Simulation summary

hexagonal delafossite ScCuO2, biaxial ε∥ = +2.4%, (10-10) plane; GGA-PBE (remark: without LO-TO splitting); highest optical phonon frequency at Γ: 661 cm⁻¹
Mn2FePt (P4/mmm); GGA-PBE; average volume per atom: 13.0 Å3/atom
Fe2AuNi (P2/m); GGA-PBE; ΔHf: 0.15 eV per atom
ZrHfCN (P4/mmm); GGA-PBEsol; Debye characteristic temperature from elastic data: 628.2 K
K2PdAs2 (Cmcm); HSE06@PBE; calculated smallest valence-to-conduction band gap at the same k-point: 1.782 eV
InGaAl2Sb4 (P-4m2); PET-OMat-S (machine-learned potential); ΔHf: -0.13 eV per atom
hcp Fe (P63/mmc); MEAM (force field); compression modulus: 174 GPa; vs expt.: Fe (phase not stated): bulk modulus 168 GPa (single crystal, 77 K, from single-crystal elastic constants)
ScGe2SbTe5 (P3m1); LDA; average volume per atom: 28.0 Å3/atom
Li2CaGeO4 (I-42m), biaxial ε∥ = -1%, (001) plane; PW91 (remark: doubtful); hole conductivity effective mass (directional harmonic mean): 1.831 m_0
AuCu3-type ThSn3, biaxial ε∥ = -1%, (001) plane; rSCAN; average volume per atom: 26.5 Å3/atom; vs expt.: unstrained ThSn3 (Pm-3m): volume 26.31 Å³/atom (diffraction)
Ba2AlTaO6 (P4/mmm), shear strain of +1.8% between the [100] and [001] directions; r²SCAN (remark: doubtful); conduction-band effective mass: 0.44 m_0
spinel CdRh2O4; GGA-PBEsol; conduction-band effective mass: 0.50 m_0
CaPb3S2Se2 (R-3m); GGA-PBE; calculated smallest valence-to-conduction band gap at the same k-point: 0.734 eV
LiLa2RuO6 (P21/c), biaxial ε∥ = -0.75%, (010) plane; PET-OMat-S (machine-learned potential); strain energy Es: 0.748 meV per atom; half-trace of the in-plane stress tensor (compression negative): -1.272 GPa
Sr2MgMoO6 (Fm-3m); GGA-PBE; compression modulus: 129 GPa
SnSiSe4 (C2), biaxial ε∥ = -0.5%, (001) plane; GGA-PBEsol; largest Si–ligand distance in the first coordination shell: 2.302 Å; lattice strain perpendicular to the (001) planes: 0.324 %
Sn2Si4C5Ge (P3m1), biaxial ε∥ = -3%, (0001) plane; rev-vdW-DF2; average volume per atom: 13.2 Å3/atom
Pb2BiTaO6 (I4/m); GGA-PBE (remark: doubtful: it includes the strain energy of another functional's geometry); ΔHf: -1.72 eV per atom
Mg2CdZnO4 (P3m1), P3m1 site ordering, fraction of unlike pairs = 10%; GGA-PBEsol (remark: doubtful: it includes the strain energy of another functional's geometry); ΔHf: -1.92 eV per atom
MoReS4, atomically thin sheet; GGA-PBE; N(E) within ~0.2 eV of EF: 0.552 states/eV per atom
Sn3PbSeS3 (Imma); r²SCAN; ΔHf: -0.47 eV per atom
CsAgO (I4/mmm); HSE06@PBE; calculated smallest valence-to-conduction band gap at the same k-point: 2.905 eV
W4CoAg (R-3m), lattice parameters set to W4CoCu values; LDA; total magnetic moment per atom: 0.00 μB/atom
InGa2P3 (Cm), +0.75% strain applied along the [100] axis; LDA; average volume per atom: 21.4 Å3/atom